Simulation summary

Y2HfZrN2O4 (C2) was studied in r²SCAN, where its low-frequency dielectric constant equals 49. strontium magnesium copper silicide (SrMgCuSi2) (#119) was studied in PBEsol, where its elastic stiffness coefficient c33 equals 141.5 GPa, its elastic stiffness coefficient c44 equals 59.52 GPa, its direction-averaged Drude plasma frequency equals 4.315 eV, its basal-plane Drude plasma energy ħω_p equals 4.517 eV, its Drude plasma frequency for light polarized along c equals 3.881 eV and its direction-averaged ρλ equals 20.39 10⁻¹⁶ Ω m². Within optB88-vdW, Ba2SiO4 (Fddd) is found to have a ΔH_f of -3.2 eV atom⁻¹. In experiments on Ba2SiO4 (Pnma), the formation enthalpy is -2297 kJ/mol, or -3.401 eV/atom (298 K, calorimetry). the Ba-Au-Sn compound BaAuSn (#194) (-0.75% biaxial strain in the (11-20) plane) was studied in PBEsol, where its atomic volume equals 30 Å3/atom. copper zinc bromide (Cu2ZnBr4) (#111) (at 3 GPa) was studied in PBEsol+D3(BJ)-ATM, where its lowest optical phonon frequency at Γ (imaginary shown as negative) equals 42.30 1/cm. Within PBEsol, CaSiGeO5 (#15) is found to have an electron band mass of 0.46 m0. Ba2CdH6 (Fm-3m) was studied in PBEsol+D3(BJ), where its lowest optical phonon frequency at Γ (imaginary shown as negative) equals 107.6 1/cm, its ε_∞ (isotropic average) equals 6.375, its isotropically averaged refractive index n(λ → ∞) equals 2.525 and its birefringence n_∥ − n_⊥ relative to the optic axis equals 0.000. Ca2La4In2SO (I4/mmm) was studied in PBEsol, where its ΔH_f equals -1.2 eV atom⁻¹. Ti3GeO8 (C222) was studied in PBEsol, where its bulk elastic modulus equals 191 GPa. TlSe-type InGaTe2 (I4/mcm) (-2% biaxial strain in the (110) plane) was studied in r²SCAN (remark: doubtful: differences from other cells or methods may come from unequal k-meshes, smearings or other settings), where its lowest optical phonon frequency at Γ (imaginary shown as negative) equals -35.51 1/cm. Within CAM-B3LYP+SOC, CuAlSTe (#9) (+3% biaxial strain in the (001) plane) is found to have a theoretical E_g (direct) of 5.019 eV. SnC (tin monocarbide) (#136) (+0.5% uniaxial strain along [001]) was studied in r²SCAN+D3(BJ)-ATM (remark: doubtful), where its ε_∞ (isotropic average) equals 8.832 and its isotropically averaged refractive index n(λ → ∞) equals 2.972. Within HSE06, vanadium gallium oxide (V3GaO8) (#8) (-3.6% uniaxial strain along [010], other dimensions held) is found to have a magnetization M of 0.2 μ_B/atom. the Ni-Cu-Al compound Ni2CuAl (#139) (+1% biaxial strain in the (001) plane) was studied in HSE06 (remark: without LO-TO splitting), where its top zone-centre optical mode equals 315 1/cm. Within r²SCAN, NbTiMo2Si4 (Pm) is found to have an electronic DOS in a window of about ±0.2 eV centered on the Fermi energy of 0.498 states/eV per atom. Ni8AgAu (P2/m) was studied in HSE06 (remark: doubtful: the cell isn't fully relaxed), where its electronic DOS in a window of about ±0.4 eV centered on the Fermi energy equals 0.347 states/eV per atom, its near-E_F spin polarization equals -41.21 %, its maximum atom-resolved spin moment equals 1.009 μ_B and its enthalpy of mixing ΔH_mix from the R-3m end members Ni4Ag and Ni4Au equals -12.88 meV/atom. rubidium technetium fluoride (RbTcF6) (#225) (+1% biaxial strain in the (110) plane) was studied in WC, where its atomic volume equals 25 Å3/atom. Within HSE06, barium calcium selenide (BaCaSe2) (#194) is found to have a lowest optical phonon frequency at Γ (imaginary shown as negative) of 51.85 1/cm. Within vdW-DF-C09, iridium nickel magnesium boride (IrNi2MgB) (#123) (on the lattice of IrNi2InB) is found to have an electronic DOS in a window of about ±0.2 eV centered on the Fermi energy of 0.265 states/eV per atom and a maximum atom-resolved spin moment of 0.000 μ_B. Ga5P3As2 (Imm2) was studied in LDA, where its atomic volume equals 21 Å3/atom. Within r²SCAN, potassium cesium magnesium phosphide (KCsMg2P2) (#99) is found to have a lowest optical phonon frequency at Γ (imaginary shown as negative) of 72.12 1/cm, a κ_l,avg (300 K) of 3.068 W/m-K, a phonon thermal conductivity perpendicular to the c-axis at room temperature of 4.216 W/m-K, a lattice thermal conductivity parallel to c (300 K) of 0.771 W/m-K and an isotopically pure lattice thermal conductivity κ_pure at room temperature, averaged over x, y and z of 3.096 W/m-K. Within rVV10, hafnium zirconium niobium telluride (HfZrNbTe6) (#156) (+0.8% biaxial strain in the (0001) plane) is found to have an electronic DOS in a window of about ±0.2 eV centered on the Fermi energy of 0.504 states/eV per atom, a strain energy per atom of 0.825 meV/atom and an average in-plane stress (tensile positive) of 0.633 GPa. Within r²SCAN, the Ca-Cd-Bi compound Ca2CdBi2 (#36) is found to have an atomic volume of 31 Å3/atom. Cu3AgCl4 (I-42m) (+0.8% biaxial strain in the (001) plane) was studied in HSEsol, where its lowest optical phonon frequency at Γ (imaginary shown as negative) equals 33.46 1/cm. Within HSE06, W2B (tungsten hemiboride) (#140) (-0.75% biaxial strain in the (110) plane) is found to have a theoretical E_g of 0.0 eV. As measured, unstrained W2B (I4/mcm) has a band gap of 0 eV (a metal, no gap). Na2TlPS4 (#121) was studied in r²SCAN (remark: doubtful), where its directionally averaged hole effective mass (harmonic mean) equals 0.777 m0. BaAg2GeS4 (#23) was studied in PET-OMat-S (machine-learned potential), where its atomic volume equals 25 Å3/atom. When BaAg2GeS4 (I-42m) is measured, the volume is 23.36 Å³/atom (diffraction). magnesium bismuth oxide (MgBiO3) (#148) was studied in BEEF-vdW, where its atomic volume equals 14 Å3/atom. AlGaS2 (Cm) was studied in r²SCAN+D3(BJ), where its lowest optical phonon frequency at Γ (imaginary shown as negative) equals 70.61 1/cm. Within HSE06, the Ba-Rh-Mg compound BaRh2Mg3 (#191) (remark: without LO-TO splitting) is found to have a top zone-centre optical mode of 332 1/cm. La2SSeH2 (#164) was studied in MACE-MPA-0+D3(BJ) (machine-learned potential), where its ΔH_f equals -1.7 eV atom⁻¹. Within r²SCAN, K3Ta2BiO9 (P-3m1) is found to have a lattice parameter a of 5.716 angstrom, a length of lattice vector c of 7.007 angstrom, a calculated density of 6.971 g/cm^3 and an avg. NN distance r_NN of 2.165 angstrom.